DFT results

## orthorhombic Mg2GeZnO4 in Pmm2, orthorhombic, in the unit cell of Mg2SnZnO4
GW (G₀W₀@r2SCAN) results
calculated smallest direct gap: 3.448 eV

## tetragonal CuCd2GaSe4 in I-4, tetragonal
HSE results
remark: without LO-TO splitting
top optical phonon: 245 cm-1

## Cd2CuZnO4 in P-42m
MS-B86bl results
energy of formation: -0.78 eV/atom

## monoclinic ZnAl3 in C2/m, monoclinic
PET-MAD-S 1.6 (machine-learned potential) results
volume: 15.7 Å³/atom

## trigonal TiMoSi3C5 in P3m1, trigonal, ε_biax = +2% in the (0001) plane, all other strains zero
HSE results
density of states within about 0.2 eV of the Fermi level: 0.209 states/eV per atom

## orthorhombic CaZr2SO8 in Cmmm, orthorhombic
HSE results
calculated band gap: 3.14 eV

## tetragonal Al2BAs3 in I-4m2, tetragonal, ε_biax = -0.75% in the (001) plane
SCAN+rVV10 results
volume: 19.3 Å³/atom

## trigonal CuInSb in P3m1, trigonal
GGA-PBEsol results
resistivity times mean free path, ρλ (mean over directions): 9.298 10⁻¹⁶ Ω m²
resistivity times mean free path, ρλ (in the basal plane): 9.711 10⁻¹⁶ Ω m²
resistivity times mean free path, ρλ (along c): 8.569 10⁻¹⁶ Ω m²
Poisson's ratio (Hill average): 0.382
longitudinal speed of sound in a polycrystal: 3.185 km/s
transverse speed of sound in a polycrystal: 1.391 km/s

## tetragonal Y6InAgZn4 in I4/mmm, tetragonal
MACE-MPA-0 (machine-learned potential) results
lowest optical phonon at the zone centre (negative if imaginary): 47.68 cm⁻¹

## tetragonal Ca2Ag3La in P4/mmm, tetragonal
DFT-LDA results
density of states within about 0.2 eV of the Fermi level: 0.806 states/eV per atom

## orthorhombic CdGePBi in I2_12_12_1, orthorhombic
PET-OMat-S+D3(BJ) (machine-learned potential) results
lowest optical phonon at the zone centre (negative if imaginary): 25.09 cm⁻¹

## tetragonal MgSc2Ir in P4/mmm, tetragonal
DFT-LDA results
volume: 19.4 Å³/atom

## beta-Al2TiO5, uniaxial strain ε = -1% along [001]
vdW-DF3-opt2 results
calculated band gap: 2.99 eV

## tetragonal SrSn4 in I4/mmm, tetragonal
r²SCAN results
density: 5.920 g/cm³
mean distance to the nearest neighbour: 3.062 Å
lattice constant a: 5.621 Å
lattice constant c: 9.988 Å
mean distance from the Sn site to its first shell of neighbours: 2.989 Å

## Ti3VC2Si2 in Pm
r²SCAN results
calculated band gap: 0.00 eV

## triclinic As2OSeS in P1, triclinic, ε_biax = -2.4% in the (010) plane, all other strains zero
r2SCAN+D3(BJ) results
remark: without LO-TO splitting
top optical phonon: 737 cm-1

## cubic NbCoNiAl in F-43m, cubic, uniaxial strain ε = +2% along [111]
r²SCAN results
net moment: 0.41 μB/atom

## orthorhombic Al2AsBi in C222, orthorhombic
PET-OMat-S (machine-learned potential) results
remark: without LO-TO splitting
top optical phonon: 340 cm-1

## KTl2InBr4 in P2/m
DD-r2SCANH results
calculated band gap: 3.28 eV

## orthorhombic LaTaO4
r²SCAN results
static permittivity: 47.1
measured: LaTaO4 (monoclinic P21/c): static permittivity = 21.2 (ceramic, 300 K, infrared reflectivity fit)

## orthorhombic PtAg2Cu in Cmmm, orthorhombic
HSE results
lowest optical phonon at the zone centre (negative if imaginary): 56.25 cm⁻¹

## rhombohedral MgNi in R-3m, rhombohedral
vdW-DF-C09 results
volume: 14.2 Å³/atom

## triclinic Zn2SnSiSb3P in P1, triclinic
GGA-PBEsol results
shear modulus (Hill average): 30.65 GPa
Young's modulus (Hill average): 78.03 GPa
highest zone-centre vibration of the computed cell: 408.9 cm⁻¹
energy of mixing from Zn2SnSiP4 and Zn2SnSiSb4 in the I-4 structure: 22.11 meV/atom
Poisson's ratio (Hill average): 0.273
longitudinal speed of sound in a polycrystal: 4.318 km/s

## trigonal Zr4Sn2CN in P-3m1, trigonal
PET-OMat-S (machine-learned potential) results
energy of formation: -1.01 eV/atom

## Ba2OsBiO6 in R-3, +1.5% uniaxial strain along [1-100], other dimensions held
r²SCAN results
remark: not the ground state
largest spin moment on one atom: 1.635 μB
energy relative to the unstrained cell: 2.076 meV/atom
uniaxial stress, positive in tension: 2.943 GPa

## cubic Ca7MgSi4 in P-43m, cubic
GGA-PBEsol results
remark: doubtful
hole mass (harmonic mean over directions): 0.673 m_e

## O1-NiO2 in P-3m1
DD-PBE0 results
calculated smallest direct gap: 2.337 eV

## K3RbBr4 in Cmmm, on the lattice of K3RbCl4
r2SCAN+D4 results
remark: without LO-TO splitting
top optical phonon: 175 cm-1

## monoclinic CsAuICl in Cm, monoclinic
GGA-PBEsol results
static permittivity: 4.1

## hexagonal SrCaNCl in P-6m2, hexagonal
DFT-LDA results
remark: doubtful: it includes the strain energy of another functional's geometry
energy relative to the P63mc structure: 0.29 meV/atom

## BaTaNbO6 in Cm
AM05 results
calculated smallest direct gap: 3.703 eV

## rhombohedral MgLu2SnO6 in R-3, rhombohedral
DFT-LDA results
volume: 12.0 Å³/atom